First-principles data

| Compound | Space group | Case | Functional | Result | measured |
|---|---|---|---|---|---|
| half-Heusler ScAuSn | - | - | PBEsol | unit cell dimension a 6.419 Å; volumetric mass density 9.056 g/cm^3; mean nearest-neighbour distance 2.780 Å | a = 6.419 Å (X-ray diffraction) |
| Na2O (sodium oxide) | Fm-3m | at 7.5 GPa | PBEsol | unit cell dimension a 5.315 Å; volumetric mass density 2.741 g/cm^3; mean nearest-neighbour distance 2.302 Å; min. Na–1NN distance 2.302 Å; maximum first-shell bond length around sodium 2.302 Å; volume change -11.15 % | Na2O (Fm-3m) at ambient pressure: a = 5.55 Å (295 K), density = 2.36 g/cm³ |
| ZrTi3N4 | Pm-3m | - | PBEsol | unit cell dimension a 4.314 Å; volumetric mass density 6.017 g/cm^3; mean nearest-neighbour distance 2.157 Å | - |
| K2PtBr4 | P4/mmm | +1% biaxial strain in the (001) plane | r2SCAN | unit cell dimension a 7.481 Å; c-axis length 4.308 Å; volumetric mass density 4.084 g/cm^3; mean nearest-neighbour distance 2.730 Å; min. K–1NN distance 3.416 Å; maximum first-shell bond length around potassium 3.416 Å | unstrained K2PtBr4 (P4/mmm): a = 7.35, c = 4.326 Å (cell quoted from ICSD 6063) |
| zinc blende cadmium sulfide | - | at 4 GPa | PBEsol | unit cell dimension a 5.715 Å; volumetric mass density 5.142 g/cm^3; mean nearest-neighbour distance 2.474 Å; min. Cd–1NN distance 2.474 Å; maximum first-shell bond length around cadmium 2.474 Å; volume change -5.498 % | CdS (cubic, F-43m) at ambient pressure: density = 4.82 g/cm³; CdS (zincblende, F-43m) at ambient pressure: a = 5.82 Å (300 K) |
| delafossite LaCuO2 | - | - | r2SCAN | unit cell dimension a 3.846 Å; c-axis length 16.95 Å; volumetric mass density 5.382 g/cm^3; mean nearest-neighbour distance 1.964 Å | a = 3.833, c = 17.092 Å (delafossite) |
| CuAu-ordered GaAs0.5Sb0.5 | - | - | PBEsol | unit cell dimension a 4.167 Å; c-axis length 5.896 Å; volumetric mass density 5.452 g/cm^3; mean nearest-neighbour distance 2.524 Å | - |
| ordered Ge0.25Si0.75 | P3m1 | -1.5% uniaxial strain along [0001] | r2SCAN | unit cell dimension a 3.874 Å; c-axis length 6.296 Å; volumetric mass density 3.184 g/cm^3; mean nearest-neighbour distance 2.357 Å; min. Ge–1NN distance 2.378 Å; maximum first-shell bond length around germanium 2.391 Å | - |
| Mo3Al intermetallic | Immm | - | r2SCAN | unit cell dimension a 3.169 Å; cell length b 4.412 Å; c-axis length 8.790 Å; volumetric mass density 8.508 g/cm^3; mean nearest-neighbour distance 2.653 Å | Mo3Al (Pm-3n): density = 8.619 g/cm³ (X-ray) |
| half-Heusler ScPdSb | - | - | PBEsol | unit cell dimension a 6.294 Å; volumetric mass density 7.276 g/cm^3; mean nearest-neighbour distance 2.725 Å | - |
| In2Al2P3As | P3m1 | - | PBEsol | unit cell dimension a 4.039 Å; c-axis length 13.29 Å; volumetric mass density 3.992 g/cm^3; mean nearest-neighbour distance 2.450 Å | - |
| chalcopyrite zinc tin arsenide | - | - | PBEsol | unit cell dimension a 5.845 Å; c-axis length 11.75 Å; volumetric mass density 5.527 g/cm^3; mean nearest-neighbour distance 2.495 Å | a = 5.851, c = 11.704 Å (chalcopyrite, 298 K), density = 5.53 g/cm³ (298 K, pycnometry) |
| InAl2BN4 | P-42m | -2% uniaxial strain along [001] | PBEsol | unit cell dimension a 4.402 Å; c-axis length 4.185 Å; volumetric mass density 4.824 g/cm^3; mean nearest-neighbour distance 1.766 Å; min. B–1NN distance 1.645 Å; maximum first-shell bond length around boron 1.645 Å | - |
| chalcopyrite GaP0.5As0.5 | - | - | PBEsol | unit cell dimension a 5.547 Å; c-axis length 11.08 Å; volumetric mass density 4.778 g/cm^3; mean nearest-neighbour distance 2.381 Å | - |
| α-Zr2N2S | - | - | PBEsol | unit cell dimension a 3.592 Å; c-axis length 6.367 Å; volumetric mass density 5.661 g/cm^3; mean nearest-neighbour distance 2.256 Å; min. S–1NN distance 2.798 Å; maximum first-shell bond length around sulfur 3.114 Å | a = 3.605, c = 6.412 Å (diffraction) |
| β-MoB2 | R-3m | +1.5% biaxial strain in the (0001) plane | PBEsol | unit cell dimension a 3.045 Å; c-axis length 20.65 Å; volumetric mass density 7.066 g/cm^3; mean nearest-neighbour distance 1.945 Å; min. Mo–1NN distance 2.209 Å; maximum first-shell bond length around molybdenum 2.360 Å | MoB2 (R-3m): a = 3.01 Å (synchrotron XRD at 0.3 GPa); unstrained MoB2 (rhomb, R-3m): density = 7.12 g/cm³ |
| Ge3Si5 | P-4m2 | - | PBEsol | unit cell dimension a 3.899 Å; c-axis length 11.02 Å; volumetric mass density 3.552 g/cm^3; mean nearest-neighbour distance 2.382 Å | - |
| hexagonal molybdenum phosphide | - | - | PBEsol | unit cell dimension a 3.206 Å; c-axis length 3.173 Å; volumetric mass density 7.459 g/cm^3; mean nearest-neighbour distance 2.438 Å; min. Mo–1NN distance 2.438 Å; maximum first-shell bond length around molybdenum 2.438 Å | a = 3.23 Å (hP2), density = 7.34 g/cm³ |
| rutile-type magnesium hydride | - | at 2.5 GPa | PBEsol | unit cell dimension a 4.390 Å; c-axis length 2.981 Å; volumetric mass density 1.522 g/cm^3; mean nearest-neighbour distance 1.891 Å; min. Mg–1NN distance 1.891 Å; maximum first-shell bond length around magnesium 1.922 Å | MgH2 (tetragonal, P42/mnm) at ambient pressure: density = 1.45 g/cm³ (298 K); MgH2 (α, rutile, P42/mnm) at ambient pressure: a = 4.501, c = 3.01 Å |
| zinc blende gallium arsenide | F-43m | - | PBEsol | unit cell dimension a 5.690 Å; volumetric mass density 5.215 g/cm^3; mean nearest-neighbour distance 2.464 Å; min. As–1NN distance 2.464 Å; maximum first-shell bond length around arsenic 2.464 Å | a = 5.65 Å (unstrained), density = 5.32 g/cm³ (semi-insulating) |
| ordered Si0.5Sn0.5 | P-6m2 | -1.6% biaxial strain in the (0001) plane | r2SCAN | unit cell dimension a 4.164 Å; c-axis length 7.032 Å; volumetric mass density 4.617 g/cm^3; mean nearest-neighbour distance 2.468 Å; min. Si–1NN distance 2.362 Å; maximum first-shell bond length around silicon 2.574 Å | - |
| wurtzite zinc telluride | P6_3mc | at 1.5 GPa | PBEsol | unit cell dimension a 4.239 Å; c-axis length 6.986 Å; volumetric mass density 5.895 g/cm^3; mean nearest-neighbour distance 2.603 Å; min. Zn–1NN distance 2.603 Å; maximum first-shell bond length around zinc 2.607 Å | ZnTe (sphalerite, F-43m) at ambient pressure: density = 5.668 g/cm³; ZnTe (wurtzite, P63mc) at ambient pressure: a = 4.31, c = 7.09 Å (298 K) |
| L12 TaIr3 | Pm-3m | - | PBEsol | unit cell dimension a 3.882 Å; volumetric mass density 21.51 g/cm^3; mean nearest-neighbour distance 2.745 Å | a = 3.889 Å (diffraction), density = 20.6 g/cm³ (approximate) |
| gamma-CuBr | F-43m | - | r2SCAN | unit cell dimension a 5.658 Å; volumetric mass density 5.262 g/cm^3; mean nearest-neighbour distance 2.450 Å | a = 5.691 Å (zincblende), density = 5.26 g/cm³ (sphalerite, shock-synthesized, metastable contracted cell) |
| half-Heusler MgNiSb | F-43m | - | PBEsol | unit cell dimension a 6.013 Å; volumetric mass density 6.257 g/cm^3; mean nearest-neighbour distance 2.604 Å | a = 6.048 Å (cubic fluorite-like) |
| B1 strontium sulfide | - | at 2 GPa | PBEsol | unit cell dimension a 5.908 Å; volumetric mass density 3.856 g/cm^3; mean nearest-neighbour distance 2.954 Å; min. Sr–1NN distance 2.954 Å; maximum first-shell bond length around strontium 2.954 Å; volume change -3.419 % | SrS (Fm-3m) at ambient pressure: a = 6.02 Å (298 K), density = 3.64 g/cm³ (pycnometry) |
| TiSb2 (titanium diantimonide) | I4/mcm | +0.5% biaxial strain in the (001) plane | PBEsol | unit cell dimension a 6.668 Å; c-axis length 5.690 Å; volumetric mass density 7.650 g/cm^3; mean nearest-neighbour distance 2.871 Å; min. Sb–1NN distance 2.883 Å; maximum first-shell bond length around antimony 2.902 Å | unstrained TiSb2 (CuAl2 type, I4/mcm): a = 6.666, c = 5.817 Å |
| rutile tin dioxide | - | - | PBEsol | unit cell dimension a 4.770 Å; c-axis length 3.213 Å; volumetric mass density 6.846 g/cm^3; mean nearest-neighbour distance 2.066 Å | a = 4.737, c = 3.186 Å (rutile, low temperature), density = 6.99 g/cm³ (cassiterite, gem-quality mineral) |
| fluorite-type NbH2 | Fm-3m | - | PBEsol | unit cell dimension a 4.518 Å; volumetric mass density 6.836 g/cm^3; mean nearest-neighbour distance 1.956 Å; min. Nb–1NN distance 1.956 Å; maximum first-shell bond length around niobium 1.956 Å | a = 4.55 Å (CaF2 type) |
| rock salt rubidium bromide | - | at 3 GPa | PBEsol | unit cell dimension a 6.520 Å; volumetric mass density 3.963 g/cm^3; mean nearest-neighbour distance 3.260 Å; min. Br–1NN distance 3.260 Å; maximum first-shell bond length around bromine 3.260 Å; volume change -13.67 % | RbBr (Fm-3m) at ambient pressure: density = 3.35 g/cm³ (single crystal, 300 K); RbBr (rock-salt, Fm-3m) at ambient pressure: a = 6.85 Å (298 K) |
| rock salt niobium carbide | Fm-3m | at 2.5 GPa | PBEsol | unit cell dimension a 4.439 Å; volumetric mass density 7.970 g/cm^3; mean nearest-neighbour distance 2.219 Å; min. Nb–1NN distance 2.219 Å; maximum first-shell bond length around niobium 2.219 Å; volume change -0.765 % | NbC (face centered cubic, Fm-3m) at ambient pressure: a = 4.47 Å; NbC (fcc, Fm-3m) at ambient pressure: density = 7.84 g/cm³ (from lattice parameter) |
| villiaumite (sodium fluoride) | - | - | PBEsol | unit cell dimension a 4.646 Å; volumetric mass density 2.782 g/cm^3; mean nearest-neighbour distance 2.323 Å; min. Na–1NN distance 2.323 Å; maximum first-shell bond length around sodium 2.323 Å | a = 4.62 Å (298 K, x-ray diffraction), density = 2.79 g/cm³ (villiaumite, cubic) |